Calculated properties

compound; space group; case; functional; remark; result; measured
RuIr2Si6; I4/mmm; on the lattice of RuCo2Si6; PBEsol; -; density of states within about 0.2 eV of the Fermi level 0.358 states/eV per atom; -
RuNbP₂; P3m1; external pressure of 6 GPa; PBE; -; "lattice constant a 3.983 Å; lattice constant c 4.991 Å; density 6.197 g/cm³; mean distance to the nearest neighbour 2.369 Å"; -
HfRuN₂; P4/mmm; -; PBEsol; -; "elastic constant C12 334.0 GPa; elastic constant C13 140.6 GPa; elastic constant C33 641.7 GPa; elastic constant C44 34.27 GPa; largest spin moment on one atom 0.399 μB; Poisson's ratio (Hill average) 0.370"; -
WMoS2Te2; P3m1; -; PET-OMat-S (machine-learned potential); doubtful: it includes the strain energy of another functional's geometry; energy of formation -0.4 eV per atom; -
KLaZrO₄; P4/nmm; -; MACE-MPA-0 (machine-learned potential); -; lowest optical phonon at the zone centre (negative if imaginary) 36.38 cm⁻¹; -
Ruddlesden-Popper Sr₂TiO₄; -; -; rigid-ion Morse (force field); -; bulk modulus 118 GPa; -
Al₂PAs; P3m1; biaxially strained by -2% in the (0001) plane; r²SCAN; -; "lowest optical phonon at the zone centre (negative if imaginary) 51.47 cm⁻¹; mean electronic relative permittivity 7.723; long-wavelength refractive index (mean over directions) 2.779"; -
Cd₂ZnSTe₂; Imm2; biaxially strained by +1% in the (001) plane; Stillinger-Weber (force field); -; "energy relative to the unstrained cell 1.176 meV/atom; mean in-plane stress, positive in tension 0.661 GPa"; -
Si₇C₆Ge; R3m; external pressure of 1.5 GPa; GFN1-xTB (tight binding); -; density of states within about 0.4 eV of the Fermi level 0.171 states/eV per atom; -
Ge₂SbGaTe₅; P3m1; -; rev-vdW-DF2; -; volume 28 Å³ per atom; -
CaO2; I4/mmm; on the lattice of SrO2; vdW-DF-cx; -; mean electron mass 1.04 electron masses; -
CaCo₂Ge₂; I4/mmm; -; LDA; -; density of states within about 0.2 eV of the Fermi level 0.448 states/eV per atom; -
Al₂O₃; R3̄; uniaxial strain ε = -1% along [0001]; MACE-MPA-0+D3(BJ) (machine-learned potential); -; volume 9 Å³ per atom; unstrained Al2O3 (R-3c): volume 8.48 Å³/atom (diffraction)
NiWO₄; P2/c; [100] axis strained by +3%, remaining dimensions unchanged; B3LYP; not the ground state; net moment 0.3 μB per atom; -
beta-Si₃N₄; -; biaxially strained by +1.6% in the (0001) plane; PET-OMAD-S (machine-learned potential); -; "energy relative to the unstrained cell 8.720 meV/atom; mean in-plane stress, positive in tension 8.181 GPa"; -
WMoO₆; Amm2; -; vdW-DF-C09; -; volume 12 Å³ per atom; -
Bi₂FeAlO₆; R3; biaxially strained by +2% in the (0001) plane; HSE06; not the ground state; net moment 0.5 μB per atom; -
Al₄AsSb₃; Cmmm; -; r²SCAN; -; longest distance from Al to its first shell of neighbours 3.454 Å; -
Sc3In2N5; I4/mmm; -; optB86b-vdW; -; volume 12 Å³ per atom; -
Fe₂Pt₃Ni₃; P4mm; uniaxial strain ε = -2% along [001]; AM05; -; net moment 1.1 μB per atom; -
Ca₂BiTaO₆; P4/mmm; -; LDA; -; volume 14 Å³ per atom; -
MgZnSe₂; P3m1; biaxially strained by -1.6% in the (0001) plane; PBEsol+D3(BJ); without LO-TO splitting; top optical phonon 319 cm⁻¹; -
HfTa₂NbC₄; I4/mmm; biaxially strained by +1.5% in the (110) plane; PBEsol; -; "lattice constant a 4.495 Å; lattice constant c 9.089 Å; density 12.32 g/cm³; mean distance to the nearest neighbour 2.248 Å; shortest distance from C to its first shell of neighbours 2.247 Å; longest distance from C to its first shell of neighbours 2.275 Å"; -
ZrVC₂; R3̄m; -; PBEsol; -; energy of formation -0.6 eV per atom; -